According to G0W0@r2SCAN (with r2SCAN's spin-orbit coupling added), Zn5TeSe4 (space group I-4) has a calculated min. direct gap (G0W0, incl. SOC) of 2.40 eV and a calculated offset of the smallest direct gap above the band gap in G0W0 with SOC of 0.00 eV. At the HSE06 level, AgGePS (space group Pca2_1) shows a calculated direct band gap of 1.67 eV and a calculated band-gap energy (incl. SOC) of 1.66 eV. According to r²SCAN, BaMg2O3 (space group Immm) has a hole polaron level above the VBM of 1.48 eV, an EST(h⁺) of 0.38 eV and an energy level above the VBM of a hole self-trapped on O of 1.48 eV. According to r2SCAN+rVV10, cadmium cyanamide (CdCN2) (space group R-3m) has a calculated E_gap of 2.76 eV. According to r²SCAN, PaAl4 (space group Imma) has a compression modulus of 101 GPa. At the r²SCAN level, Tb2MnIr3 (space group P63/mmc) shows a compression modulus of 169 GPa. According to r²SCAN, Mg2Si5N8 (space group P2_1) has a density ρ of 2.91 g/cm3, a formation energy with respect to competing phases of 132 meV/atom and an E_coh per atom of 5.53 eV/atom. According to PBEsol, Mg7CrTa16O48 (space group Fmmm) has a volume of 11.4 Å3/atom. At the the study of a defect (r2SCAN, against HSE06's band edges) level, Mn_Si in 6H-silicon carbide shows an E_form (mid-gap Fermi level, growth conditions favoring the defect) of 2.53 eV. Experimentally, FeWO4 (P2/c) has a volume of 11.66 Å³/atom (diffraction). According to r²SCAN, ferberite (FeWO4) (space group P2/c) has a volume of 11.0 Å3/atom. At the r²SCAN level, the Mn2FeAl3 (103) surface (space group P4/mmm) shows a molecular N2 adsorption energy (DFT, r2SCAN) of -0.24 eV. According to r²SCAN, the (11-2) surface of Ag16Al15BSe8S24 (space group P1) has a specific surface energy of 0.55 J m⁻². At the r²SCAN level, V5GaC2 (space group Immm) shows a density ρ of 6.39 g/cm3, a formation energy with respect to competing phases of 48 meV/atom, an E_coh per atom of 5.66 eV/atom and a Fermi-level density of states of 0.39 per eV per atom. According to r²SCAN, HfTi2O (space group Cmmm) has a volume of 14.5 Å3/atom. According to r2SCAN+rVV10, Na24LaEr7Br48 (space group P-1) has a volume of 28.6 Å3/atom. At the DD-RSH-CAM with spin-orbit coupling level, matlockite (PbClF) (space group P4/nmm) shows a calculated DD-RSH-CAM direct–fundamental gap difference Eg,dir − Eg of 0.12 eV. According to r²SCAN, GeSb2O6 (space group Pnma) (without spin polarization) has a density ρ of 5.86 g/cm3 and an E_coh per atom of 4.27 eV/atom. According to HSE06, Sr5Sn2As6 (space group Pbam) (carriers: electrons) has a smallest principal electron effective mass (HSE06) of 0.12 m_0, an effective mass m* of electrons along the axis of largest mass from the HSE06 hybrid functional of 0.23 m_0, an assured conduction-band density of states effective mass at the HSE06 level of 0.16 m_0, an electron Fermi-surface complexity factor calculated with the HSE06 hybrid functional of 0.9, an assured Fermi surface complexity factor for electrons from HSE06 of 0.9 and a minimum vertical separation between the two lowest conduction bands near the CBM (HSE06) of 0.34 eV. Experiment gives WP (Pnma) a density of 12.3 g/cm³ (MnP-type). At the r²SCAN level, MnP-type tungsten phosphide shows a density ρ of 12.27 g/cm3, a formation energy with respect to competing phases of 34 meV/atom, an E_coh per atom of 6.07 eV/atom and a Fermi-level density of states of 0.37 per eV per atom. According to r2SCAN+rVV10, the Nd3NS3 (100) surface (space group Pnma) (remark: 4f levels left out) has an electron affinity at the semilocal level of 3.54 eV and an IE (semilocal DFT) of 4.93 eV. At the r2SCANh level, Be8HgCd7Si16As32 (space group I-4) shows a net spin moment of 0.00 μB/atom. At the r2SCAN+U level, Li4NpO5 (space group I4/m) shows a net spin moment of 0.00 μB/atom. According to BEEF-vdW, on RPBE's structures, the half-Heusler MgCuBi (110) surface has a BEEF-vdW hydrogen adsorption energy E_ads of -0.01 eV, a ΔE_CH3* (BEEF-vdW) of 0.71 eV and a BEEF-vdW adsorption energy difference E_ads(H) − E_ads(CH3) of -0.72 eV. At the r²SCAN level, the (100) face of Y2O2(SeO3) (space group P2_1/c) shows a VBM depth below vacuum of 6.53 eV.